Formula, Space group, Case, experimental value, Method, Computed Eg (direct) [eV]
tungsten molybdenum selenide WMoSe4, P-6m2, "biaxial ε∥ = -1.2%, (0001) plane", "unstrained WMoSe4 (alloy, P63/mmc): smallest direct gap 1.6 eV (80 K, reflectance)", GFN1-xTB (tight binding), 1.408
AlBN2, P-4m2, -, -, HSE06@PBE, 4.463
CsAu3O2, P-3m1, -0.75% biaxial strain in the (10-10) plane, -, HSE06@PBE, 2.904
thortveitite-type In2Si2O7, -, "biaxial ε∥ = +3%, (100) plane", -, HSE06@PBE, 4.622
MgCd2SnO4, Amm2, "+2% uniaxial strain along [010], other dimensions held", -, HSE06@PBE, 1.300
Ga6PAs3Sb2, Pmm2, -, -, HSE, 1.251
cubic ZrPbO3, -, -, -, DFT-LDA, 2.240
WSeTe, -, "sheet, +0.5% uniaxial strain along a shortest lattice vector", -, HSE06@PBE, 1.862
cadmium iodide CdI2, R-3m, -, "CdI2 (P63mc): smallest direct gap 3.8 eV (at an unstated temperature, by optical reflectivity, on a single crystal)", GGA-PBEsol, 2.028
MgH4ZnO4, P2/m, -, -, GW (G0W0 from PBE), 5.743
Pb5SSeTe3, I4mm, -, -, HSE, 0.912
Si5GeN8, Pm, "biaxial ε∥ = -2.4%, (100) plane", -, HSE06@PBE, 6.019
rock-salt CsBr, Fm-3m, -, "CsBr (CsCl type, Pm-3m): band gap 7.3 eV (mostly low-temperature values)", GW (G0W0 from LDA), 6.655
strontium titanium oxide SrTiO3, P4mm, -, "SrTiO3 (cubic perovskite, Pm-3m): smallest direct gap 3.77 eV (single crystal, 300 K, spectroscopic ellipsometry)", AM05, 2.339
Ga2BAl3N6, P31m, "biaxial ε∥ = +2%, (0001) plane", -, DFT-LDA, 3.008
CuAu-I ordered GaInAs2, P-4m2, "biaxial ε∥ = -0.75%, (001) plane", "Ga0.5In0.5As (alloy, F-43m): band gap 0.72 eV (polycrystal, 300 K, direct, n = 5e16 to 2.5e18 cm-3, photoconductivity)", HSE, 0.422
ferroelectric NbLiO3, R3c, "biaxial ε∥ = +2.4%, (11-20) plane", "unstrained NbLiO3 (R3c): smallest direct gap 4.0 eV (single crystal, 298 K, direct transition)", HSE06@PBE, 5.371
lead strontium tin oxide PbSrSn2O6, P-6m2, pressure: 3 GPa, -, r²SCAN, 3.224
HfSiC2, P63mc, +1.5% biaxial strain in the (0001) plane, -, GW (G0W0 from PBEsol), 1.567
4H-SiC, P63mc, started as P63mc, "SiC (3C, F-43m): smallest direct gap 6.0 eV (298 K)", HSE, 4.385
lutetium silver sulfide LuAgS2, I41/amd, "biaxial ε∥ = -0.8%, (100) plane", -, HSE06@PBE, 3.557
barium calcium sulfide BaCa2S3, P-3m1, -, -, GW (G0W0 from PBE), 3.997
Ga4Se3S, P3m1, "biaxial ε∥ = -2%, (0001) plane", -, PBE+D3(BJ), 1.378
PbCs2GeI6, Fm-3m, -, -, r2SCAN+rVV10, 1.014
Pb4SSe2Te, Pmm2, pressure: 1.5 GPa, -, HSE, 0.376
AsPSeTe2, R3m, -, -, r2SCAN0, 1.210
Sn5S3Se7, P3m1, "biaxial ε∥ = +1.5%, (0001) plane", -, DFT-LDA, 0.389
gallium phosphide GaP, -, -, "smallest direct gap 2.78 eV (zincblende, 300 K, at zone centre)", HSE06@PBE, 2.436
cubic SrF2, Fm-3m, "biaxial ε∥ = +2.4%, (110) plane", -, HSE06@PBE, 8.982
CaPbTi2O5Se, Amm2, -, -, HSEsol, 2.092
rhombohedral AsI3, R-3, on the lattice of SbI3, -, HSE06@PBE, 2.808
ScZnAlO4, R3m, -2% biaxial strain in the (0001) plane, -, GGA-PBEsol, 3.158